Calculated properties

## Sc4GaC2Pb (#187)
HSE06 results
average DOS within approximately ±0.2 eV of the Fermi level: 0.150 states/eV per atom
Hill shear modulus: 67.68 GPa
modulus of elasticity (Hill average): 164.4 GPa
single-crystal elastic constant C11: 202.1 GPa
single-crystal elastic constant C12: 66.04 GPa
single-crystal elastic constant C13: 29.54 GPa

## copper aluminum oxide (#5)
MACE-MPA-0 (machine-learned potential) results
remark: doubtful
formation energy: -2.0 eV per atom

## MoSeTe (#8)
r2SCAN+rVV10 results
d_min(Te–first shell): 2.705 angstrom
d_max from Te to its first coordination shell: 2.723 angstrom

## TiAgZn2 (Fm-3m)
v2-sregTM results
average DOS within approximately ±0.2 eV of the Fermi level: 0.605 states/eV per atom
Fermi-surface average of vF: 3.451 10⁵ m/s

## Ir7Cd (#225), constrained to the Ir7Ga lattice
WC results
remark: doubtful
average DOS within approximately ±0.2 eV of the Fermi level: 0.763 states/eV per atom

## In6GaAs6Sb (#160), constrained to the In6GaP6Sb lattice
r2SCAN results
mean NN distance: 2.558 angstrom
mean bond length between the As site and its 4 nearest neighbours: 2.561 angstrom

## Hf2Ag2ZnF14 (#12)
HSE06 results
formation energy: -2.9 eV per atom

## thortveitite-type magnesium pyrophosphate
LDA results
me*: 0.48 m₀

## Au3Cu (#221), (110) biaxial strain, ε = -2%
r2SCAN results
atomic volume: 16 Å3/atom
experiment: unstrained Au3Cu (Pm-3m): volume 17.07 Å³/atom (diffraction)

## IrAgZnGa (#216)
PET-OMat-S (machine-learned potential) results
K0: 142 GPa

## MoPtSe2Te2 (Cm)
LDA results
average DOS within approximately ±0.2 eV of the Fermi level: 0.610 states/eV per atom

## MgHgPb2P4 (#82)
HSE06 results
formation energy: 0.0 eV per atom

## Hf4SnS10 (#12)
BEEF-vdW results
remark: doubtful: it includes the strain energy of another functional's geometry
formation energy: -1.4 eV per atom

## Ag5Te2Cl (C2/m), on the lattice of Ag5Se2Cl
rSCAN results
theoretical minimum vertical band gap: 1.204 eV

## CuCdGe2As4 (I-4), +2.4% biaxial strain in the (001) plane
r2SCAN results
ε⊥ (normal to the (001) plane): -3.196 %

## Mn4FePt3 (#47)
PBEsol results
average DOS within approximately ±0.2 eV of the Fermi level: 0.791 states/eV per atom
spin polarization near the Fermi level: 48.63 %
largest on-site spin moment: 3.604 Bohr magnetons